Heusler FeCo2In in Fm-3m, +1.5% biaxial strain in the (001) plane
functional: PBE
volume per atom: 13.5 Å³/atom
lab value: unstrained FeCo2In (Fm-3m): volume = 11.67 Å³/atom (diffraction)

ordered Mg₀.₅Cd₀.₅Te in R3m
functional: PET-OMAD-S (machine-learned potential)
volume per atom: 33.8 Å³/atom

ZrSiO4 in Pmmm, at 5 GPa
functional: rigid-ion Morse (force field)
volume per atom: 10.6 Å³/atom
lab value: ZrSiO4 (I41/amd) at ambient pressure: volume = 10.91 Å³/atom (diffraction)

Ni1 Pd2 Zn1 in Pmm2
functional: SevenNet-0 (machine-learned potential)
volume per atom: 14.0 Å³/atom

ordered Ga₀.₇₅Al₀.₂₅Sb in R3m
functional: PBE
volume per atom: 30.5 Å³/atom

S2 Se2 Sn1 W1 in P6̄m2
functional: PBE+D3(BJ)
volume per atom: 20.8 Å³/atom

Fe3Si in Fm-3m
functional: SevenNet-l3i5 (machine-learned potential)
volume per atom: 11.0 Å³/atom
lab value: volume = 11.24 Å³/atom (diffraction)

ordered In₀.₁₂₅Al₀.₈₇₅ in R3̄m
functional: LDA
volume per atom: 17.1 Å³/atom

C6 Si5 Sn1 in P3m1, -1.5% uniaxial strain parallel to [112̄0]
functional: SevenNet-l3i5 (machine-learned potential)
volume per atom: 11.3 Å³/atom

C1 Cu3 Te1 in Pmmm
functional: PBE
volume per atom: 15.7 Å³/atom

Nb3 Ni1 Si4 in Pm
functional: MACE-MPA-0 (machine-learned potential)
volume per atom: 14.6 Å³/atom

C1 N1 Nb1 Zr1 in P4/mmm, at 16 GPa
functional: PBEsol
volume per atom: 10.8 Å³/atom

Hg4SeS3 in P-43m
functional: PET-OMat-S (machine-learned potential)
volume per atom: 27.9 Å³/atom

O6 Pb1 Sn2 Sr1 in P6̄m2, at 6 GPa
functional: r2SCAN
volume per atom: 14.3 Å³/atom

YSc2GaN4 in I4/mmm
functional: PBEsol
volume per atom: 11.7 Å³/atom

ordered Mg₀.₃₇₅Zn₀.₆₂₅O in Imm2
functional: rigid-ion Morse (force field)
volume per atom: 12.3 Å³/atom